DFT results

formula, symmetry, case, lab value, method, computed energy gap [eV]
hafnium niobium titanium nitride HfNb3Ti2N6, No. 156, using the HfNb3V2N6 cell parameters, -, r²SCAN+SOC, 0.0
titanium orthosilicate, No. 82, -, -, DD-r²SCANH, 8.4
CaSn5Te6, C2/m, -, -, r2SCAN, 0.6
Sc6CoPtCu4 intermetallic, No. 12, -, -, HSE06, 0.0
lanthanum nickel phosphide LaNi2P2, No. 139, -, "band gap 0 eV (a metal, no gap)", MS0, 0.0
vanadium indium oxide VInO2, No. 166, -, -, PBEsol, 0.0
titanium dioxide-B, -, +1% uniaxial deformation along [001], "TiO2 (TiO2 (B), C2/m): band gap 3.0 eV (n-type)", r²SCAN+D3(BJ)-ATM, 3.2
AlB2N3, No. 36, ε_biax = +1% in the (001) plane, -, HSE06, 5.7